CdHgZn3Te5 (Cm, #8), (010)-oriented surface, 4.4-Å-thick slab by HSE06 -> surface energy σ 0.18 J/m²
Ge9C (R3m, #160), (11-20)-oriented surface, 5.8-Å-thick slab by PET-OMAD-S (machine-learned potential) -> surface energy σ 0.74 J/m²
Mg4Ir2GeSi (P-6m2, #187), (11-20)-oriented surface, 8.4-Å-thick slab by HSE06 -> WF 4.21 eV
Ca5Pb3 (P63/mcm, #193), Ag_Pb, 1 of 12 replaced by LDA (remark: doubtful) -> substitution energy 0.89 eV
pyrochlore Ca2Sb2O7, neutral Ca_Sb, 44-atom host supercell by HSE06 -> calculated max. energy gap near E_F 2.126 eV, calculated occupied-unoccupied gap 0.135 eV, total spin magnetic moment of the cell 3 Bohr magnetons, largest local spin magnetic moment μ_spin 0.778 Bohr magnetons; vs lab value: Ca2Sb2O7 (Imma): optical gap 4.5 eV (from a Tauc plot, at an unstated temperature, by diffuse reflectance, on a powder)
Ta2Mo (P-3m1, #164), (11-20)-oriented surface, 9.1-Å-thick slab by GGA-PBEsol -> surface energy σ 2.77 J/m²
Ti2Ru (I4/mmm, #139), (100)-oriented surface, 7.6-Å-thick slab by r2SCAN+rVV10 -> WF 3.70 eV
MgCdTe2 (Cm, #8) by GGA-PBEsol -> atomic volume 33.8 Å³/atom
Mn4RhCo3 (I4/mmm, #139), (100)-oriented surface, 10.1-Å-thick slab by GGA-PBEsol -> surface energy σ 2.63 J/m²
Sn3Te (P4/mmm, #123) by LDA -> D(E) averaged from about 0.4 eV below to about 0.4 eV above E_F 0.451 states/eV per atom
Rb2NaMnO4 (P21/m, #11), (010)-oriented surface, 5.9-Å-thick slab by GGA-PBEsol -> largest local spin magnetic moment μ_spin 1.443 Bohr magnetons
Ag2BrI (P63mc, #186), nanosheet, 1 layer thick by LDA (remark: doubtful) -> CBM depth below vacuum 4.72 eV
Zn7S4Se3 (Cm), neutral Se vacancy (site 1 of 3), 28-atom cell by HSE06 -> calculated max. energy gap near E_F 2.466 eV, calculated occupied-unoccupied gap 2.466 eV
Cs2Al2P2S (C2/m, #12), (110)-oriented surface, 11.2-Å-thick slab by HSE06 -> calculated E_g (direct) 2.782 eV
Sr2IrPt3Ge4 (C222, #21), Ba_Sr, 1 of 6 replaced by r²SCAN -> D(E) averaged from about 0.4 eV below to about 0.4 eV above E_F 0.444 states/eV per atom
CdMg2HgS3Se (Amm2, #38) by MS2 -> CBM effective mass 0.19 mₑ